{"formula": "monoclinic Al₄Co₂Ni", "sg": "Cm", "xc": "DFT-LDA", "remark": "doubtful: it includes the strain energy of another functional's geometry", "formation energy [eV per atom]": -0.48}
{"formula": "monoclinic AgCr₂CuO₄", "sg": "C2/m", "xc": "WC+U", "largest spin moment on one atom [μB]": 2.683}
{"formula": "rhombohedral PbS₂Zn", "sg": "R3m", "case": "at the lattice parameters of PbCdS₂", "xc": "GLLB-SC", "theoretical smallest direct gap [eV]": 2.937}
{"formula": "trigonal Mo₂Rh₃", "sg": "P3̄m1", "xc": "GGA-PBEsol", "density of states within about 0.2 eV of the Fermi level [states/eV per atom]": 1.334}
{"formula": "C36 Laves phase Co₂Nb", "case": "ε_[11̄00] = +2.4%, uniaxial", "xc": "GGA-PBEsol", "density of states within about 0.4 eV of the Fermi level [states/eV per atom]": 1.512, "energy relative to the unstrained cell [meV/atom]": 6.969, "uniaxial stress, positive in tension [GPa]": 7.652}
{"formula": "WO3", "sg": "Pm-3m", "case": "+0.8% biaxial strain in the (110) plane", "xc": "PET-OMat-S (machine-learned potential)", "lowest optical phonon at the zone centre (negative if imaginary) [cm⁻¹]": -102.6}
{"formula": "monoclinic ReS₂Se₂W", "sg": "Pm", "xc": "GGA-PBEsol", "remark": "doubtful: it includes the strain energy of another functional's geometry", "formation energy [eV per atom]": -0.52}
{"formula": "tetragonal Al₅AsP₄", "sg": "I4̄m2", "xc": "PET-OMAD-S (machine-learned potential)", "volume [Å³ per atom]": 20.9}
{"formula": "rhombohedral CHf₂N", "sg": "R3̄m", "case": "ε_[0001] = +3%, uniaxial", "xc": "DFT-LDA", "theoretical band gap [eV]": 0.00}
{"formula": "orthorhombic HfO₈Zr₃", "sg": "Amm2", "xc": "r²SCAN", "lattice constant a [Å]": 3.594, "lattice constant b [Å]": 7.183, "lattice constant c [Å]": 10.43, "density [g/cm³]": 7.159, "mean distance to the nearest neighbour [Å]": 2.068}
{"formula": "orthorhombic Cl₂Li₅PS₄", "sg": "Amm2", "xc": "revPBE", "theoretical band gap [eV]": 2.96}
{"formula": "rhombohedral CoCuNi₂", "sg": "R3m", "case": "ε_[112̄0] = +2.4%, uniaxial", "xc": "PET-OMat-S (machine-learned potential)", "energy relative to the unstrained cell [meV/atom]": 3.909, "uniaxial stress, positive in tension [GPa]": 4.566}
{"formula": "tetragonal CuIr₂", "sg": "I4/mmm", "xc": "GGA-PBE", "remark": "without LO-TO splitting", "highest zone-center phonon [cm⁻¹]": 218}
{"formula": "antifluorite lithium sulphide", "measured": "volume 15.62 Å³/atom (diffraction)", "xc": "PET-OMat-S+D3(BJ) (machine-learned potential)", "volume [Å³ per atom]": 14.3}
{"formula": "Mo₂Nb₂S₅Se₃", "case": "freestanding sheet, biaxial strain ε∥ = +1%", "xc": "r2SCAN+rVV10", "work function [eV]": 5.99}
{"formula": "tetragonal CuO₄Sn₃", "sg": "P4mm", "xc": "rVV10", "density of states within about 0.2 eV of the Fermi level [states/eV per atom]": 0.221}